| formula | symmetry | system | method | remark | V/N [Å³/atom] | lab value |
|---|---|---|---|---|---|---|
| Ge2SiC | P-4m2 | +0.75% uniaxial strain along [110] | LDA | - | 16.1 | - |
| Ga4As3N | P-43m, cubic | - | MS-B86bl | - | 19.8 | - |
| rock-salt SnSe | Fm-3m | - | Hartree-Fock+SOC | - | 31.7 | volume = 27.27 Å³/atom (diffraction) |
| Al4GaN2P3 | I-4m2, tetragonal | -1.6% (001) biaxial strain | PET-OMat-S (machine-learned potential) | - | 15.8 | - |
| GaCu2Rh | P4/mmm, tetragonal | - | LDA | - | 12.2 | - |
| W5Ta | Cmmm, orthorhombic | pressurized to 1.5 GPa | CHGNet 0.3.0 (machine-learned potential) | - | 16.4 | - |
| Al2CuPt | Fm-3m, cubic | - | r²SCAN | - | 13.7 | - |
| SrNbSbO6 | P312 | - | WC | - | 14.4 | - |
| AgTiHf | P4/nmm, tetragonal | - | HISS+SOC | - | 18.8 | - |
| CaZnSn | P63mc | at 0.5 GPa | GGA-PBEsol | - | 22.6 | CaZnSn (P63mc) at ambient pressure: volume = 23.86 Å³/atom (diffraction) |
| vanadium (V) | Im-3m, cubic | -0.75% axial strain in the [111] direction | GGA-PBEsol | - | 12.9 | unstrained V (Im-3m): volume = 13.86 Å³/atom (diffraction) |
| BaPtGe3 | I4mm | - | GGA-PBEsol | - | 21.1 | volume = 21.31 Å³/atom (293 K, diffraction) |
| ZnCd3Se4 | P3m1, trigonal | - | Stillinger-Weber (force field) | - | 26.3 | - |
| TaSr2NO3 | Cmcm, orthorhombic | -3.6% (010) biaxial strain | r²SCAN | - | 14.1 | - |
| Al2BeTe3Se | P1, triclinic | - | r²SCAN | - | 27.5 | - |
| ZnLiKTe2 | P3m1, trigonal | - | SCAN0 | - | 29.0 | - |
| BiPb2K4Sb3 | Cm, monoclinic | - | PET-MAD-S 1.6 (machine-learned potential) | - | 43.2 | - |
| Al3GaN3As | Pm, monoclinic | +0.8% axial strain in the [100] direction | LDA | - | 12.9 | - |
| MgBeGe2P4 | I-4 | -3.6% biaxial strain in the (001) plane | vdW-DF3-opt2 | - | 18.9 | - |
| wurtzite AlAs | P63mc | -3.6% uniaxial strain along [0001] | SG4 | - | 22.3 | unstrained AlAs (F-43m): volume = 22.67 Å³/atom (diffraction) |
| BiAl6Ba2Sb | Amm2, orthorhombic | - | HSE | - | 26.3 | - |
| NiAs-type SnPt | P63/mmc, hexagonal | - | MACE-MPA-0 (machine-learned potential) | - | 20.9 | volume = 19.91 Å³/atom (diffraction) |
| SnGe | P63mc, hexagonal | -1% axial strain in the [0001] direction | GFN1-xTB (tight binding) | - | 28.1 | - |
| CoRh5 | P4/mmm, tetragonal | - | r²SCAN | doubtful | 13.4 | - |